DFT results

compound, space group, case, experiment, method, remark, result
L12 Pt3Mn, "Pm-3m, #221", "collinear AFM, moments changing sign from one (111) plane to the next", "Pt3Mn (Cu3Au type, Pm-3m): saturation moment per atom = 1.01 μB (0 K, ordered state)", PBE, -, net magnetic moment μ 0.00 μB/atom
MgZnO2, P3m1, -, "MgZnO2 (alloy, P63mc): band gap = 4.5 eV (film)", AM05, -, theoretical minimum direct energy gap 1.885 eV
chlorargyrite (silver(I) chloride), -, in the unit cell of NaCl, "unstrained AgCl (Fm-3m): highest zone-centre phonon = 105 cm⁻¹ (290 K, far-infrared reflection)", PBE, without LO-TO splitting, highest Γ-point phonon frequency 70 1/cm
HfSeS, "P-3m1, #164", -, -, vdW-DF-C09, -, bulk modulus 42 GPa
ScBN2, "P3m1, #156", in the unit cell of AlBN2, -, PBEsol, -, minimum optical phonon frequency ω_min at the Γ point (imaginary modes negative) 193.8 1/cm; average high-frequency dielectric constant 8.586
Ni4TiSiO8, "F-43m, #216", in the unit cell of Ni4TiGeO8, -, PBEsol+U, -, largest on-site spin moment 1.678 μ_B
AlGaO3, R3c, -, -, PBE, -, average volume per atom 9.4 Å^3/atom
TaMoN, P4/nmm, "-2.25% biaxial strain in the (110) plane, other dimensions held", -, r²SCAN, -, DOS near EF (about ±0.2 eV) 0.237 states/eV per atom; energy relative to the unstrained structure 33.20 meV atom⁻¹; average of the two in-plane principal stresses (tension taken as positive) -19.94 GPa
ordered Mg0.5Zn0.5Al2O4, "F-43m, #216", -, -, SevenNet-0+D3(BJ) (machine-learned potential), -, bulk modulus 189 GPa
W3Ta4, "R3m, #160", -, -, PET-OMat-S (machine-learned potential), -, minimum optical phonon frequency ω_min at the Γ point (imaginary modes negative) 13.38 1/cm
Pb2ZrTiO6, Pmm2, -, -, PBE, -, E_form -2.41 eV per atom
BaZrO2Se, "P4/mmm, #123", -, -, PET-MAD-S 1.6 (machine-learned potential), -, average volume per atom 19.6 Å^3/atom
L10 iron palladium, "P4/mmm, #123", -, "FePd (alloy, Fm-3m): saturation moment per atom = 1.685 μB (magnetic induction)", WC, -, net magnetic moment μ 1.65 μB/atom
PbSbAsO6, "P-31c, #163", -1.2% (0001) biaxial strain, -, PBEsol, -, out-of-plane strain ε⊥ for the (0001) orientation 1.277 %
HfWC2, "R-3m, #166", -, -, r²SCAN, -, average volume per atom 11.3 Å^3/atom
LiBeAs, "P4/nmm, #129", -, -, GW (G0W0 from PBE), -, theoretical band gap 1.77 eV